compound  symmetry  system  theory  remark  result  measured
SnSiO4  Cmmm  (010) surface, 6.4 Å film  HSE06@PBE  -  theoretical band gap 3.32 eV  -
ZnCdAl<sub>4</sub>Se<sub>8</sub>  C2  -  PBEsol+D3  -  energy of mixing from CdAl2Se4 and ZnAl2Se4 in the I-4 structure 4.098 meV/atom  -
(11-20) CdZn<sub>3</sub>S<sub>2</sub>Se<sub>2</sub> surface  P3m1  6.0 Å thick  PBE  -  electron affinity 3.86 eV  -
(11-20) GaAlN<sub>2</sub> surface  P3m1  7.9 Å thick  revPBE  -  ionization potential 5.50 eV  -
BiSbAsPO<sub>10</sub>  P1  -  PBEsol  -  theoretical band gap 1.08 eV  -
Pd<sub>3</sub>Pt<sub>2</sub>NiGe<sub>3</sub>  Pm  -  LDA  -  density of states within about 0.4 eV of the Fermi level 0.275 states/eV per atom  -
AuBiTe4  P2/m  -  PBEsol  -  density of states within about 0.4 eV of the Fermi level 0.399 states/eV per atom  -
(11-20) LuScPt<sub>2</sub>Bi<sub>2</sub> surface  R3m  7.0 Å thick  PBE  -  mean distance to the nearest neighbour 2.779 Å; distance between the film's outermost nuclei 5.266 Å; shortest distance between two atoms 2.628 Å  -
Ag2In3  P-3m1  (0001) surface, 11.7 Å film  PBEsol  -  surface energy 0.57 J/m2  -
TaNb<sub>5</sub>N<sub>6</sub>  Pmm2  O<sub>N</sub> (site 4 of 4), 1/12 substitution  PBEsol  doubtful  substitution energy -0.90 eV  -
(0001) Y<sub>2</sub>O<sub>3</sub> surface  R-3c  5.0 Å thick  PBE  -  theoretical smallest direct gap 2.372 eV  bulk Y2O3 (bixbyite, Ia-3): band gap = 5.5 eV
hcp Pd  P63/mmc  (10-10) surface, 14.1 Å film  PBEsol  -  surface energy 1.75 J/m2  Pd (fcc, Fm-3m): mean surface energy = 2.1 J/m²
(11-20) In<sub>3</sub>Al<sub>2</sub>As<sub>5</sub> surface  R3m  4.2 Å thick  r2SCAN  -  ionization potential 5.57 eV  -
Cu<sub>3</sub>Se<sub>2</sub>  Cm  Zn<sub>Cu</sub> (7-fold site), 1/18 substitution  PBEsol  -  substitution energy -0.50 eV  -
MgZnO2  P3m1  (11-20) surface, 4.9 Å film  r2SCAN  -  theoretical smallest direct gap 2.739 eV  MgZnO2 (alloy, P63mc): band gap = 4.5 eV (film)
Na<sub>6</sub>S<sub>5</sub>O  P31m  -  HSE06@PBE  -  theoretical widest gap near the Fermi level 2.134 eV; theoretical gap between filled and empty levels 2.134 eV  -